Computed values

compound	symmetry	case	functional	remark	result	experiment
Fe<sub>3</sub>PtPd<sub>4</sub>	P4/mmm	-	EAM (force field)	-	compression modulus 186 GPa	-
BaFe<sub>2</sub>HfO<sub>6</sub>	R32	-	WC	not the ground state; doubtful: it includes the strain energy of another functional's geometry	formation energy -2.29 eV atom⁻¹	-
PbSnF<sub>4</sub>	C222<sub>1</sub>	(010) biaxial strain, ε = +1%	HSE06@PBE	-	computed band-gap energy 4.17 eV	unstrained PbSnF4 (fluorite, Fm-3m): band gap 3.5 eV (quenched to room temperature)
Ga<sub>2</sub>NAs	P-4m2	-	GGA-PBEsol	-	cell volume per atom 16.4 Å3/atom	-
B<sub>4</sub>N<sub>3</sub>Sb	Cm	-	GGA-PBE	-	cell volume per atom 11.1 Å3/atom	-
Pb2FeNbO6	P4/mmm	+2% uniaxial strain along [001], other dimensions held	GGA-PBE	not the ground state	electronic density of states near the Fermi level (within about 0.2 eV) 0.257 states/eV per atom; spin polarisation in the vicinity of the Fermi level -53.39 %; maximum atom-resolved spin moment 3.540 Bohr magnetons; E<sub>strain</sub> 2.384 meV per atom; uniaxial stress (tension positive) 3.236 GPa	unstrained PbFe0.5Nb0.5O3 (alloy, rhombohedral perovskite, R3): ordered moment 2.55 μB (polycrystal, for Fe, 4.2 K, neutron diffraction)
Y2PtZn	P4/mmm	+1% biaxial strain in the (001) plane, other dimensions held	r²SCAN	-	electronic density of states near the Fermi level (within about 0.2 eV) 0.534 states/eV per atom; mean carrier speed at the Fermi energy 5.234 10⁵ m/s; E<sub>strain</sub> 2.616 meV per atom; half-trace of the in-plane stress tensor (compression negative) 2.034 GPa	-
zinc-blende SiC	-	(111) biaxial strain, ε = +2%	r²SCAN	-	cell volume per atom 10.8 Å3/atom	unstrained SiC (F-43m): volume 10.35 Å³/atom (diffraction)
cubic PbHfO3	Pm-3m	-	MACE-MPA-0 (machine-learned potential)	-	G<sub>H</sub> 86.55 GPa; Hill Young's modulus E<sub>H</sub> 222.4 GPa; elastic stiffness coefficient c<sub>11</sub> 318.5 GPa; elastic stiffness coefficient c<sub>12</sub> 99.31 GPa; elastic stiffness coefficient c<sub>44</sub> 73.87 GPa; isotropic Poisson ratio (VRH) 0.285	-
InGa3Al2N6	Cm	-	optB88-vdW	-	computed smallest direct gap 1.684 eV	-
CrSBr	-	2D form, in-plane uniaxial ε = -1.2%, ⊥ shortest lattice translation	r²SCAN	-	in-plane transverse strain 0.138 %	-
LuTaO<sub>4</sub>	P2<sub>1</sub>	-	GGA-PBE	-	formation energy -3.25 eV atom⁻¹	-
TaTi4C5	R-3m	-0.75% biaxial strain in the (0001) plane	PET-MAD-S 1.6 (machine-learned potential)	-	cell volume per atom 10.3 Å3/atom	-
Sr<sub>3</sub>Tc<sub>2</sub>O<sub>8</sub>	R-3m	-	PET-OMat-S (machine-learned potential)	-	lowest ω<sub>opt</sub>(Γ) (< 0 if imaginary) -109.7 cm⁻¹	-
PbZnTe2	R-3m	at 1 GPa	r²SCAN	-	cell volume per atom 28.2 Å3/atom	-
W3Zr2Si4	C2/m	-	r²SCAN	-	electronic density of states near the Fermi level (within about 0.2 eV) 0.517 states/eV per atom	-